First-principles data

We ran PBE+D3(BJ) on a sheet of Be2PI (R3m) (1 layer) (remark: doubtful) and found that its E_vac − E_CBM is 3.69 eV.
When orthorhombic Fe2LaAsN(100) surface (Cmcm) (3.8 Å film) is calculated with BLYP (remark: doubtful: it includes the strain energy of another functional's geometry), the surface energy γ is 0.99 J/m^2.
When a Sb-on-Se substitution (Sb_Se) (next to 2 Ti and 1 Zr) in a sheet of TiZrSe4 (1 in 24) is calculated with LDA, the work function Φ is 5.64 eV.
When a neutral N monovacancy (V_N) in hexagonal NbTaN2 (P-6m2) (36-atom cell, from the pure elements) is calculated with MACE-MPA-0 (machine-learned potential), the E_form is 3.42 eV.
When B2 MnV(110) surface (11.9 Å film) is calculated with PBEsol (remark: doubtful), the density of states within about 0.2 eV of the Fermi energy is 0.792 states/eV per atom.
Experimentally, Ni2MnIn (Fm-3m) has an ordered moment of 3.7 μB (for Mn, 15 K, XMCD). We ran PBEsol on Ni2MnIn (Fm-3m) and found that its density of states within about 0.2 eV of the Fermi energy is 0.695 states/eV per atom, its mean carrier speed at the Fermi energy is 4.629 10⁵ m/s, its spin polarisation of the electronic states near the Fermi level is -34.83 % and its maximum atom-resolved spin moment is 3.686 Bohr magnetons.
When a neutral Te-on-Sb antisite in GeBiSbTe4 (R3m) (28-atom cell, from the pure elements) is calculated with MACE-MPA-0 (machine-learned potential) (remark: doubtful: it includes the strain energy of another functional's geometry), the E_form is 0.75 eV.
We ran LDA on a neutral P-on-Al antisite (3-fold site) in Ga2AlN2P (Cm) (24-atom cell) and found that its calculated ε(lowest unoccupied) − ε(highest occupied) is 0.000 eV.
We ran r²SCAN on orthorhombic PdSeS(100) surface (Pca21) (5.8 Å film) (remark: doubtful: it includes the strain energy of another functional's geometry) and found that its surface energy γ is 0.42 J/m^2.
Measurements on Ta2O5 (phase not stated) find a band gap of 4.0 eV (n-type). We ran LAK on orthorhombic tantala (Ta2O5) (Cmmm) and found that its calculated electronic band gap is 2.88 eV.
We ran PBE+D3 on tetragonal AlGa2P3(100) surface (I-4m2) (7.7 Å film) and found that its ionisation energy is 5.52 eV.
When orthorhombic In2AsSb(100) surface (Pmn21) (6.8 Å film) is calculated with PBE+D4, the ionisation energy is 4.69 eV.
When HfC (Fm-3m) is measured, the work function is 3.3 eV (approximate value). When B1 hafnium carbide(001) surface (6.9 Å film) is calculated with PBEsol, the work function Φ is 4.02 eV.
We ran PET-OMat-S+D3(BJ) (machine-learned potential) on tetragonal InSc3YN5 (I4mm) and found that its bulk modulus K is 184 GPa.
When a (11-20) film of TaN (about 7 Å thick, with V for the outermost Ta) is calculated with PBE, the work function Φ is 4.00 eV.
We ran MEAM (force field) on FeSi-type PtAl(001) surface (7.3 Å film) and found that its surface energy γ is 1.26 J/m^2.
When Ti3HfCN3 (R3m) is calculated with PBE (remark: without LO-TO splitting), the ω_max(Γ) is 658 1/cm.
When a C-on-N substitution (C_N) (site 3 of 4) in alpha-germanium nitride (1 in 16) is calculated with HSEsol (remark: doubtful), the calculated largest Eg near the Fermi energy is 2.146 eV, the total magnetic moment per cell is 0.000 Bohr magnetons and the maximum atom-resolved spin moment is 0.000 Bohr magnetons.
When FeNi3 (Pm-3m) is measured, the volume is 11.14 Å³/atom (diffraction). When awaruite (FeNi3) is calculated with EAM (force field), the atomic volume is 10.4 Å^3/atom.
When rhombohedral ZnSiSb2 (R3m) is calculated with LDA, the density of states within about 0.4 eV of the Fermi energy is 0.240 states/eV per atom.
We ran PBE+D3(BJ) on rhombohedral GaCuSTe(11-20) surface (R3m) (4.0 Å film) and found that its calculated minimum vertical band gap is 1.777 eV.
When a neutral Te monovacancy (V_Te) in trigonal W2S3Te (P3m1) (24-atom cell) is calculated with HSE06@PBE, the calculated largest Eg near the Fermi energy is 0.998 eV and the calculated ε(lowest unoccupied) − ε(highest occupied) is 0.998 eV.
When a sheet of rucklidgeite (PbBi2Te4) (R-3m) (2 layers) is calculated with rev-vdW-DF2, the average nearest-neighbor distance is 3.148 Å, the thickness excluding van der Waals radii is 25.47 Å and the mean interlayer d-spacing is 14.10 Å.
When rhombohedral Hf2CO (R-3m) is calculated with PBE, the unit-cell parameter a is 3.260 Å, the cell length c is 16.11 Å, the D_calc is 12.93 g/cm3, the average nearest-neighbor distance is 2.278 Å and the smallest interatomic separation is 2.242 Å.
When α-bismuth(11-20) surface (6.9 Å film) is calculated with PBE, the E_vac − E_CBM is 4.28 eV.
When an isolated sheet of SnHfN2Cl2 is calculated with PET-OMat-S (machine-learned potential), the formation energy is -1.10 eV atom⁻¹.
We ran PBE on an Au-on-Pd substitution (Au_Pd) in cubic palladium silicide (Pd2Si) (Fm-3m) (1 in 16) (remark: doubtful: the average over energy may be far from the value at the Fermi level itself, and can even change the other way) and found that its density of states within about 0.4 eV of the Fermi energy is 0.479 states/eV per atom.
When the (110) surface of B2 RuTi (Pm-3m) (12.9 Å film) is calculated with r²SCAN, the density of states within about 0.2 eV of the Fermi energy is 0.572 states/eV per atom.
When the (11-20) surface plane of rhombohedral boron phosphide (BP) (R-3m) (6.4 Å film) is calculated with HSE06, the ionisation energy is 5.66 eV.
We ran PBE on cubic AgSe(110) surface (F-43m) (10.5 Å film) and found that its surface energy γ is 0.25 J/m^2.
When a neutral Si monovacancy (V_Si) (site 3 of 4) in trigonal GeSi4C4Sn (P3m1) (30-atom cell, from the pure elements) is calculated with r2SCAN+rVV10 (remark: doubtful: it includes the strain energy of another functional's geometry), the E_form is 4.21 eV.
We ran PBE on orthorhombic Co2PtSi6(001) surface (Immm) (22.8 Å film) (remark: doubtful: it includes the strain energy of another functional's geometry) and found that its surface energy γ is 1.73 J/m^2.